Calculated properties

When Sb on Se's site in wurtzite ZnSe (P63mc) is calculated with the study of a defect (r²SCAN, against HSE06's band edges), the formation energy of the defect with the Fermi level at mid-gap, under growth conditions that favour it is 1.03 eV. We ran r²SCAN+rVV10 on Cd3MgSe4 (P-43m) and found that its calculated energy band gap is 1.5 eV. When the (310) face of B2Mg2Rh5Si (P4/mbm) is calculated with r²SCAN, the γ_surf is 2.2 J m⁻². We ran r²SCAN on GaGdGe (P3m1) and found that its mass per unit volume is 7.74 g cm⁻³, its decomposition energy ΔEd (compound minus competing phases) is -9 meV/atom, its cohesive energy Ec is 4.31 eV per atom and its total density of states (TDOS) at EF is 0.17 per eV per atom. When NiSb2O4 (P42/mbc) is calculated with r²SCAN, the shear modulus is 22 GPa and the modulus of elasticity is 58 GPa. We ran py-sc-fermi, on r²SCAN's energies with HSE06's band edges on ZnBe3Te4 (P-43m) (remark: perhaps far too low) and found that its log10 of the electron carrier density n (cm⁻³) at room temperature is 0.00. When Tl2ZrI6 (R-3) is calculated with r²SCAN+rVV10, the net magnetic moment μ is 0.0 μB per atom. We ran HSE06 on B16MnP16Si31 (C2) and found that its calculated energy band gap is 0.5 eV. We ran r²SCAN+rVV10 on a neutral Al vacancy in AlNaPo2 (I4/mcm) and found that its ΔM_tot per vacancy is 1.2 Bohr magnetons. When P in dilute solid solution in Mo24PSi7 (Im-3) is calculated with GGA-PBEsol, the dopant heat of solution ΔH_sol is -1.02 eV, the dopant ΔH_sol at saturation is 0.66 eV, the volume change per dopant atom is -1.4 Å^3 and the binding energy E_bind between a dopant atom and a vacancy is 0.32 eV. When zinc-blende GaAs (F-43m) is calculated with r²SCAN+rVV10, the mass per unit volume is 5.33 g cm⁻³, the decomposition energy ΔEd (compound minus competing phases) is -437 meV/atom and the cohesive energy Ec is 3.48 eV per atom. In experiments on it, the density is 5.32 g/cm³ (zincblende, 300 K) and the cohesive energy is 3.17 eV per atom (enthalpy of atomisation). When a neutral In vacancy in orthorhombic perovskite BiInO3 (Pna21) is calculated with r²SCAN, the ΔM_tot per vacancy is 1 Bohr magnetons. When Li2Ga2TeS3 (C2) is calculated with r²SCAN+rVV10, the bulk elastic modulus is 44 GPa. When famatinite Cu3S4Sb is calculated with GGA-PBEsol, the atomic volume is 19 A^3/atom. As measured, Cu3S4Sb (I-42m) has a volume of 19.49 Å³/atom (diffraction). When BiGe3LiTe5 (Cm) is calculated with r²SCAN, the net magnetic moment μ is 0.0 μB per atom. When CaNi5Si3 (Pnma) is calculated with GGA-PBEsol, the ΔEf is -0.7 eV per atom.